Crystal & Space group & System & Theory & Remark & Result & lab value \\
\hline
SbNS$_2$Cl$_6$ & Immm, #71 & - & PET-OMat-S+D3(BJ) (machine-learned potential) & - & cell volume per atom 25.4 Å^3/atom & volume = 26.22 Å³/atom (diffraction) \\
ScTiBr$_6$ & R$\bar{3}$, #148 & with the lattice vectors of TiGaBr$_6$ & r2SCAN+D3(BJ) & doubtful: the run may have ended in a false, metastable or unconverged electronic or spin state & DOS within ~0.2 eV of E$_F$ 0.582 states/eV per atom & - \\
PbS & P63mc & +2% biaxial strain in the (0001) plane, other dimensions held & DFT-HSE06 & - & calculated smallest valence-to-conduction band gap at the same k-point 0.766 eV & unstrained PbS (rocksalt, Fm-3m): smallest direct gap = 0.41 eV (300 K, direct) \\
Cu$_3$AgMo$_2$Al$_2$ & P4mm, #99 & - & PET-OMat-S (machine-learned potential) & - & polycrystalline shear modulus in the Voigt-Reuss-Hill approximation 54.49 GPa; Young's modulus (Voigt–Reuss–Hill average) 145.9 GPa; C$_{11}$ 247.5 GPa; C$_{12}$ 94.99 GPa; C$_{13}$ 130.2 GPa; C$_{33}$ 165.8 GPa & - \\
Al$_2$GaIn$_3$PN$_5$ & Cm, #8 & - & PET-MAD-S 1.6 (machine-learned potential) & - & Θ$_D$ (elastic) 480.1 K & - \\
WSr$_2$O$_4$ & I4/mmm, #139 & under biaxial strain of +1% in the (100) plane & DFT-PBEsol & - & DOS within ~0.2 eV of E$_F$ 0.324 states/eV per atom; E(ε) − E(0) 1.716 meV per atom; mean biaxial stress (tension positive) 2.169 GPa & - \\
C$_{38}$H$_{22}$ & P2$_1$/c, #14 & - & r2SCAN+D3(BJ) & doubtful: the cell isn't fully relaxed & m$_h$* (harmonic average over directions) 3.010 m₀ & - \\
Ca$_3$GeO$_5$ & P$\bar{4}$3m, #215 & with the lattice vectors of Sr$_3$GeO$_5$ & AM05 & doubtful & m$_h$* (harmonic average over directions) 2.432 m₀ & - \\
Cu$_2$NiFe & I$\bar{4}$m2, #119 & with the lattice vectors of FePtCu$_2$ & TASK & - & DOS within ~0.2 eV of E$_F$ 0.515 states/eV per atom; Fermi velocity averaged over the Fermi surface 4.107 10⁵ m/s; spin polarisation of the electronic states near the Fermi level -47.50 %; largest atomic spin magnetic moment 3.429 μB & - \\
KV2S2O & P4/mmm & +1.6% biaxial strain in the (001) plane, other dimensions held & HSE03 & - & magnetic moment per atom 0.00 Bohr magnetons per atom & - \\
In$_2$NaI$_3$ & Immm, #71 & - & DFT-r2SCAN & - & heat of formation -0.94 eV atom⁻¹ & - \\
CaAu2GeS2Se2 & C2 & -2.4% biaxial strain in the (100) plane & HSE06+D3 & - & cell volume per atom 24.7 Å^3/atom & - \\
V$_3$B$_2$ & P4/mbm, #127 & under biaxial strain of -0.8% in the (001) plane & vdW-DF3-opt2 & - & cell volume per atom 9.6 Å^3/atom & unstrained V3B2 (P4/mbm): volume = 10.02 Å³/atom (diffraction) \\
ScTiNi2 & P4/mmm & - & DFT-HSE06 & doubtful: it includes the strain energy of another functional's geometry & heat of formation -0.42 eV atom⁻¹ & - \\
MgRbCsH$_4$ & Cmcm, #63 & - & r2SCAN0 & - & calculated energy band gap 5.09 eV & - \\
CdLi$_4$N$_2$ & C2/m, #12 & biaxially strained by +2.4% in the (0001) plane, cell otherwise fixed & DFT-PBEsol & doubtful & absorption index k at 589 nm 0.703 & - \\
ScSb$_3$Se$_6$ & R$\bar{3}$m, #166 & - & MACE-MPA-0 (machine-learned potential) & doubtful: it includes the strain energy of another functional's geometry & configurational energy relative to the ordered R3m structure containing 17% unlike pairs -0.217 meV per atom & - \\
In$_2$Se & C2/m, #12 & under biaxial strain of +1.2% in the (100) plane & DFT-PBEsol & - & cell volume per atom 26.5 Å^3/atom & - \\
NaRbCsAs & P6$_3$mc, #186 & under 1 GPa pressure & TASK & doubtful & m$_h$* (harmonic average over directions) 1.663 m₀ & - \\
AlMoF$_6$ & Fm$\bar{3}$m, #225 & - & DFT-PBEsol & doubtful & m$_h$* (harmonic average over directions) 4.414 m₀ & - \\
Cu$_3$SbTe$_4$ & I$\bar{4}$2m, #121 & - & PET-MAD-S 1.6 (machine-learned potential) & - & heat of formation -0.09 eV atom⁻¹ & - \\
Ir$_4$WMo$_3$Zr$_4$Hf$_4$ & P$\bar{4}$3m, #215 & under biaxial strain of +1.5% in the (001) plane & DFT-r2SCAN & - & cell volume per atom 18.0 Å^3/atom & - \\
TiHf$_2$Zr$_3$Ge$_2$P & Amm2, #38 & ordered Amm2 structure with 33% unlike-atom pairs & DFT-PBEsol & - & heat of formation -0.95 eV atom⁻¹ & - \\
Cu$_7$Si$_2$ & P$\bar{3}$m1, #164 & - & DFT-PBEsol & doubtful: two programs disagree under PBEsol & 193 nm refractive index 1.496 & - \\
InCuS$_2$ & Fdd2, #43 & chemically ordered, I$\bar{4}$2d & DFT-PBEsol & doubtful: it relaxed to a cell whose proportions differ from the given one's by over 8% & cell volume per atom 20.8 Å^3/atom & InCuS2 (I-42d): volume = 21.22 Å³/atom (diffraction) \\
C$_2$H$_6$Mg & P2$_1$/c, #14 & - & SCAN+rVV10 & - & m$_h$* (harmonic average over directions) 2.655 m₀ & - \\
Mg2Fe3In & R-3m & - & MS-PBEl & - & cell volume per atom 16.4 Å^3/atom & - \\
He & Fm-3m & at 4 GPa & r2SCAN+rVV10 & - & calculated smallest valence-to-conduction band gap at the same k-point 20.48 eV & - \\
Mg$_{3}$ZnSTeSe$_{2}$ & Amm2 & - & DFT-PBEsol & - & isotropic aggregate V$_S$ 2.143 km/s; Θ$_D$ (elastic) 242.5 K & - \\
Fe5Co2Ni & R3m & +2.4% biaxial strain in the (0001) plane & DFT-r2SCAN & - & unit-cell edge length a 4.110 angstrom; lattice constant c 19.48 angstrom; calculated density 7.969 g/cm^3; mean nearest-neighbor separation 2.412 angstrom; minimum first-shell coordination distance d$_{min}$ of Ni 2.434 angstrom; maximum first-shell bond length around nickel 2.513 angstrom & - \\
GaNb$_2$ & I4/mmm, #139 & - & DFT-r2SCAN & - & DOS within ~0.2 eV of E$_F$ 0.925 states/eV per atom; Fermi velocity averaged over the Fermi surface 2.768 10⁵ m/s; polycrystalline shear modulus in the Voigt-Reuss-Hill approximation 66.61 GPa; Young's modulus (Voigt–Reuss–Hill average) 176.5 GPa; C$_{11}$ 242.2 GPa; C$_{12}$ 148.0 GPa & - \\
ZrSiC$_2$ & P3m1, #156 & under biaxial strain of -0.75% in the (0001) plane & revTPSS & doubtful: the gap is so narrow that the bands may be inverted & m$_h$* (harmonic average over directions) 0.249 m₀ & - \\